DFT results

1. YAgCuSi2 (I-4m2, No. 119): GGA-PBEsol (remark: without LO-TO splitting) ω_max(Γ) 476 1/cm
2. Sr2Cu2In (Immm, No. 71): optB86b-vdW (remark: doubtful: it includes the strain energy of another functional's geometry) heat of formation -0.23 eV atom⁻¹
3. VAu4 (I4/m, No. 87): BEEF-vdW (remark: not the ground state) net magnetic moment μ 0.48 μ_B/atom [experiment: saturation moment per atom = 0.2013 μB (pulsed-field magnetization)]
4. ZrRuI6 (P31m): r2SCAN+rVV10 (remark: without LO-TO splitting) ω_max(Γ) 206 1/cm
5. NbZn (P2_1/m, No. 11): PET-MAD-S 1.6 (machine-learned potential) GH 65.93 GPa, VRH Young's modulus 171.5 GPa, Poisson's ratio (Hill) 0.301, longitudinal wave speed cL in a polycrystal 5.322 km s⁻¹, vt (polycrystal) 2.840 km s⁻¹, θD^el 374.2 K
6. AgCuZnSiTe3Se (P1, No. 1): PET-OMat-S (machine-learned potential) heat of formation -0.22 eV atom⁻¹
7. Sc3Ir2Cu (Cmmm, No. 65): r2SCAN+rVV10 heat of formation -0.85 eV atom⁻¹
8. Hg4MnSe2Te3 (Imm2, No. 44): r²SCAN (remark: not the ground state) heat of formation -0.29 eV atom⁻¹
9. Ta2CO (P3m1, No. 156), at the lattice parameters of Ta2CN: HSE06 calculated electronic band gap 0.00 eV
10. K5NaO2S (Cm, No. 8): GGA-PBEsol GH 7.52 GPa, VRH Young's modulus 19.54 GPa, Γ-point frequency of the computational cell's topmost phonon branch 329.8 1/cm, formation energy referenced to the P-31m phases of K6O2S and Na6O2S -2.992 meV per atom, Poisson's ratio (Hill) 0.300, longitudinal wave speed cL in a polycrystal 3.729 km s⁻¹
11. YGeTe (P4/nmm, No. 129): GGA-PBEsol heat of formation -0.98 eV atom⁻¹
12. ordered Mg0.25Cd0.25Hg0.5Se0.25Te0.75 (Cm, No. 8): r²SCAN crystallographic density Dx 6.215 g/cm3, ⟨dNN⟩ 2.743 Å, a 16.84 Å, unit-cell parameter b 4.565 Å, c 7.846 Å, β angle of the conventional unit cell 117.6 degrees
13. Cs3SeO4H (P-43m, No. 215): MACE-MPA-0 (machine-learned potential) GH 9.02 GPa, VRH Young's modulus 23.31 GPa, elastic stiffness c11 27.50 GPa, elastic stiffness c12 14.26 GPa, elastic stiffness c44 11.11 GPa, Poisson's ratio (Hill) 0.292
14. trirutile-type MgTa2O6: DD-RSH-CAM calculated minimum direct band gap 5.545 eV [experiment: optical gap = 4.28 eV (at an unstated temperature, from the absorption edge in transmission, on a single crystal)]
15. rutile-type ZrO2 (P42/mnm), at 4 GPa: r²SCAN ΔV/V0 -1.817 %
16. orthorhombic MgSiN2 (Pna21), +1.5% biaxial strain in the (100) plane: r²SCAN longest Mg–X distance (X = first-shell neighbor) 2.149 Å, lattice strain Δd/d0 of the (100) planes -0.989 %
17. In2Al2N3P (Cm, No. 8): r²SCAN cell volume per atom 15.1 Å^3/atom
18. CuAuCdGeTe4 (I-4, No. 82), at the lattice parameters of CuAuCdSiTe4: revPBE0 calculated minimum direct band gap 1.025 eV
19. Ti2W5 (R-3m, No. 166): PET-MAD-S 1.6 (machine-learned potential) (remark: without LO-TO splitting) ω_max(Γ) 274 1/cm
20. NiAuTe (P4/nmm, No. 129): HSE06 (remark: without LO-TO splitting) ω_max(Γ) 181 1/cm
21. Pb3SnTe4 (R-3m): GGA-PBEsol lowest optical-branch frequency at the BZ center (negative for an imaginary mode) 39.48 1/cm
22. B1 PbSe, biaxial ε∥ = -2.4%, (110) plane: GFN1-xTB (tight binding) lowest optical-branch frequency at the BZ center (negative for an imaginary mode) -72.87 1/cm
23. wurtzite-kesterite Cu2ZnSiS4, biaxial ε∥ = -1.2%, (100) plane: DD-r2SCANH calculated minimum direct band gap 3.310 eV [experiment: unstrained Cu2ZnSiS4 (wurtz-stannite, Pmn21): smallest direct gap = 3.32 eV (300 K)]
24. LiScPb2O6 (R3, No. 146): GGA-PBEsol calculated electronic band gap 1.19 eV
25. alpha-Co (P6_3/mmc, No. 194): rMS-RPBEl net magnetic moment μ 1.67 μ_B/atom [experiment: saturation moment per atom = 1.7 μB (hcp)]
26. CsCoS2 (Immm, No. 71), -1.2% [001] uniaxial strain: HSE06 (remark: doubtful) calculated electronic band gap 1.02 eV
27. BaMgPd2Al2 (P-3m1): GGA-PBEsol (remark: without LO-TO splitting) ω_max(Γ) 311 1/cm
28. Ta4ZnC2S (P-6m2, No. 187): SG4 heat of formation -0.62 eV atom⁻¹
29. CdI2-type SiS2, +1.5% [11-20] uniaxial strain: optB88-vdW lowest optical-branch frequency at the BZ center (negative for an imaginary mode) 229.4 1/cm
30. CsKSb2O4 (C2): HSE06 calculated minimum direct band gap 3.423 eV
31. Cu2Ga2Sn (P-3m1, No. 164): PET-OMat-S (machine-learned potential) lowest optical-branch frequency at the BZ center (negative for an imaginary mode) 61.86 1/cm
32. HgInPS (R3m, No. 160): PET-MAD-S 1.6 (machine-learned potential) elastic stiffness c44 20.67 GPa, Poisson's ratio (Hill) 0.329, longitudinal wave speed cL in a polycrystal 3.863 km s⁻¹, vt (polycrystal) 1.951 km s⁻¹, θD^el 220.4 K